## MgHgZn4S6 (R3m)
PET-OMat-S (machine-learned potential) results
bulk elastic modulus: 62 GPa

## Co2HfPt2 (I4/mmm)
DFT (PBEsol) results
formation energy per atom: -0.3 eV per atom

## L10 PtZn (P4/mmm), -2.4% biaxial strain in the (001) plane
MS2 results
mean density of states in a window of roughly ±0.2 eV centred on E_F: 0.246 states/eV per atom
⟨v_F⟩: 11.15 10⁵ m/s

## PbCl2 (#136)
DFT (PBE) results
mean atomic volume: 35 Å3/atom
measured: PbCl2 (Pnma): volume = 25.91 Å³/atom (diffraction)

## Cr2Ti2ZrN5 (#160), +2% strain applied along the [0001] axis
PET-OMat-S (machine-learned potential) results
mean atomic volume: 10 Å3/atom

## MgSiN2 (#160), (0001) biaxial strain, ε = -1.5%
DFT (PBE) results
mean atomic volume: 11 Å3/atom

## TiGeSiO6 (P2), -3% biaxial strain in the (001) plane, other dimensions held
DFT (r2SCAN) results
average nearest-neighbor distance: 1.656 angstrom
shortest Si–X distance (X in the first shell): 1.593 angstrom
longest center-to-vertex distance in the Si coordination polyhedron: 1.601 angstrom

## 2H graphite (C), (0001) biaxial strain, ε = +1%
rev-vdW-DF2 results
mean atomic volume: 9 Å3/atom
measured: unstrained C (P63/mmc): volume = 8.82 Å³/atom (diffraction)